First-principles data

* Pb3N2P2 in Pm: r2SCAN (remark: doubtful: it includes the strain energy of another functional's geometry) formation energy per atom 0.61 eV per atom
* α-Sn in Fd-3m: LAK electronic DOS in a window of about ±0.2 eV centered on the Fermi energy 0.035 states/eV per atom, Voigt–Reuss–Hill shear modulus 23.78 GPa, isotropic Young's modulus in the Voigt–Reuss–Hill (VRH) scheme 58.35 GPa, second-order elastic constant C11 58.24 GPa, second-order elastic constant C12 24.30 GPa, second-order elastic constant C44 29.81 GPa [expt.: C11 69.1 GPa (α (diamond cubic)), C12 29.3 GPa (inelastic neutron scattering), C44 36.2 GPa (gray tin); Sn (I41/amd): Young's modulus 55 GPa (298 K); Sn (β, I41/amd): shear modulus 18 GPa]
* TiPd2Zn in P4/mmm, +1% biaxial strain in the (001) plane: RPBE mean atomic volume 15.9 A^3/atom
* InGa2Sb3 in P3m1, trigonal: PBEsol (remark: without LO-TO splitting) maximum zone-center phonon frequency (no LO-TO splitting) 206 cm^-1
* ordered PbS0.25Se0.75 in Pmmm, orthorhombic: revPBE (remark: doubtful) direction-averaged hole mass mh (harmonic mean) 0.119 m0
* BaSnTi2O6 in Amm2, orthorhombic: r2SCAN mean atomic volume 12.9 A^3/atom
* HfTi2NiSi4 in Pm, monoclinic, -3% biaxial strain in the (010) plane: PBE electronic DOS in a window of about ±0.2 eV centered on the Fermi energy 0.506 states/eV per atom
* ordered In0.5Ga0.5As in P3m1, trigonal: r2SCANh theoretical bandgap 0.78 eV [expt.: In0.5Ga0.5As (alloy, F-43m): band gap 0.72 eV (polycrystal, 300 K, direct, n = 5e16 to 2.5e18 cm-3, photoconductivity)]
* lithium manganese phosphate in I-4, tetragonal: PBEsol magnetization M 0.71 Bohr magnetons per atom
* Ge2Sc2Te5 in R3m: LDA electronic DOS in a window of about ±0.2 eV centered on the Fermi energy 0.202 states/eV per atom
* GaN in R-3m: PBE (remark: without LO-TO splitting) maximum zone-center phonon frequency (no LO-TO splitting) 813 cm^-1 [expt.: GaN (F-43m): highest zone-centre phonon 552 cm⁻¹]
* dinickel germanide in P6_3/mmc, hexagonal, at 3 GPa: LDA theoretical bandgap 0.00 eV
* CuAu-ordered Ga0.5Al0.5N: revPBE+D3(BJ) mean atomic volume 10.8 A^3/atom
* α-GeTe in R3m, -1.6% biaxial strain in the (0001) plane: LDA (remark: without LO-TO splitting) maximum zone-center phonon frequency (no LO-TO splitting) 144 cm^-1 [expt.: unstrained GeTe (R3m): highest zone-centre phonon 123 cm⁻¹ (Raman)]
* NbSi in Cmmm, orthorhombic: PBEsol electronic DOS in a window of about ±0.2 eV centered on the Fermi energy 0.517 states/eV per atom, average electron speed at the Fermi level 7.136 10⁵ m/s
* SnGeO4 in Cmmm, -2% biaxial strain in the (001) plane: rigid-ion Morse (force field) mean atomic volume 10.4 A^3/atom
* ordered Sn0.2Si0.8C in P3m1, trigonal: PET-MAD-S 1.6 (machine-learned potential) mean atomic volume 11.5 A^3/atom
* ScCd2VO6 in P4/mmm, tetragonal: PET-OMat-S (machine-learned potential) mean atomic volume 12.3 A^3/atom
* MoRh in R-3m, rhombohedral, +2% biaxial strain in the (0001) plane, other dimensions held: PBE+SOC theoretical bandgap 0.00 eV [expt.: unstrained MoRh (phase not stated): band gap 0 eV (a metal, no gap)]
* fluorite PrO2, at 12 GPa: r2SCAN mean atomic volume 12.4 A^3/atom [expt.: PrO2 (Fm-3m) at ambient pressure: volume 13.08 Å³/atom (diffraction)]
* GeSi2N4 in P2_1/m, monoclinic: PBE direction-averaged hole mass mh (harmonic mean) 1.150 m0
* RuCo2NiSi8 in P2/m, monoclinic, -3.6% biaxial strain in the (100) plane: PBE electronic DOS in a window of about ±0.4 eV centered on the Fermi energy 0.354 states/eV per atom, strain energy 24.06 meV per atom, mean in-plane stress (negative in compression) -7.218 GPa
* Cs2Ni3P2Cl2 in Fmm2, orthorhombic, at 2 GPa: MACE-MPA-0 (machine-learned potential) mean atomic volume 24.2 A^3/atom
* MgZnO2 in P3m1, P3m1 order with 33% unlike pairs: SevenNet-l3i5+D3(BJ) (machine-learned potential) mean atomic volume 12.0 A^3/atom